crystal	symmetry	case	theory	result	experiment
Mn4F11	P-1	-	r2SCAN+U	calculated Eg (direct) 0.56 eV	-
CsCl-type CoSc	-	-	r²SCAN	crystallographic density Dx 5.58 g/cc; formation energy ΔEcp relative to the most competing phases -78 meV atom⁻¹; cohesive energy per atom 4.67 eV/atom; DOS at EF 0.28 per eV per atom	-
intermetallic TbGa₂	#191	-	r²SCAN	atomic volume 20.8 Å^3/atom	volume 20.94 Å³/atom (diffraction)
Mn₂TeSe	#160	-	r²SCAN	formation energy per atom -0.74 eV/atom	-
Na4SnO4	P-1	-	GGA-PBE	calculated band-gap energy 2.01 eV	-
KZn4P3	R-3m	-	GGA-PBE	calculated band-gap energy 0.49 eV	-
thallium chromium fluoride (TlCrF₃)	#140	-	r²SCAN	net magnetic moment μ 0.00 Bohr magnetons per atom	-
intermetallic Ti₂VMo	#216	-	GGA-PBE	crystallographic density Dx 6.47 g/cc; formation energy ΔEcp relative to the most competing phases 61 meV atom⁻¹; cohesive energy per atom 5.55 eV/atom; DOS at EF 2.05 per eV per atom	-
barium strontium oxide (Ba₉Sr₁₁O₂₀)	#166	-	r²SCAN	formation energy per atom -2.86 eV/atom	-
intermetallic HfZrTi₂Al₂	#187	-	r²SCAN	net magnetic moment μ 0.00 Bohr magnetons per atom	-
cesium barium bromide (CsBa₂Br₅)	#140	-	r²SCAN	optical dielectric constant calculated with r2SCAN 3.17	-
NaBiC₂O₆	#23	-	r²SCAN	crystallographic density Dx 3.38 g/cc; formation energy ΔEcp relative to the most competing phases 32 meV atom⁻¹; cohesive energy per atom 5.11 eV/atom	-
Rb2MnO3	Cmcm	-	r2SCAN+U	calculated band-gap energy 1.55 eV	-
magnesium iron selenide (MgFe₂Se₄)	#82	-	r2SCAN+rVV10	atomic volume 24.6 Å^3/atom	-
calcium cobalt nickel boride (CaCo₂Ni₂B₄)	#105	treated as non-magnetic	r²SCAN	incompressibility 216 GPa	-
MgH₂F₁₀B₂	#2	-	r2SCAN+rVV10	calculated Eg (direct) 8.99 eV	-
intermetallic Ru₂Rh₃	#164	-	r²SCAN	atomic volume 13.7 Å^3/atom	-
strontium manganese titanium oxide (Sr₃MnTiO₇)	#107	-	r2SCAN+U	atomic volume 12.5 Å^3/atom	-
MgTiTeCl3	P3m1	-	r2SCAN+U+rVV10	formation energy per atom -1.66 eV/atom	-
lanthanum iron arsenide (La₈Fe₂As₉)	#12	-	r²SCAN	net magnetic moment μ 0.00 Bohr magnetons per atom	-
nickel tantalum telluride (NiTaTe₅)	#63	-	r2SCAN+rVV10	formation energy per atom -0.33 eV/atom	-
Ac3NS3	R3c	-	r²SCAN	net magnetic moment μ 0.00 Bohr magnetons per atom	-
LiCoC₂O₆	#163	-	r²SCAN	incompressibility 92 GPa	-
CsBeSbSe3	Cmc21	-	r2SCAN+rVV10	net magnetic moment μ 0.00 Bohr magnetons per atom	-
lithium iron aluminum hydride (LiFeAlH₆)	#182	-	r²SCAN	net magnetic moment μ 0.00 Bohr magnetons per atom	-
MnSbF8	C2	-	r2SCAN+U	formation energy per atom -2.52 eV/atom	-
magnesium hafnate	#161	-	r2SCAN0	calculated band-gap energy 8.18 eV	-
B2 rhodium aluminide	#221	-	r²SCAN	formation energy per atom -1.17 eV/atom	formation enthalpy -212.7 kJ/mol (powder, direct synthesis calorimetry)
Pb5Fe2O7Cl2	I4/mmm	-	r²SCAN	highest magnetic moment on any atom 3.64 μ_B; spontaneous magnetization 0.00 T; FM stabilisation energy against the most favourable competing order -348 meV per magnetic atom	-
Mg2SiO4	I-42d	-	DD-r2SCANH	calculated band-gap energy 8.71 eV	Mg2SiO4 (forsterite, Pnma): band gap 8.4 eV (single crystal)
potassium strontium chromium oxide (K₂SrCr₂O₈)	#166	-	r2SCAN+rVV10	atomic volume 14.5 Å^3/atom	-
titanium vanadium carbide (TiV₃C₄)	#139	-	r²SCAN	atomic volume 9.2 Å^3/atom	-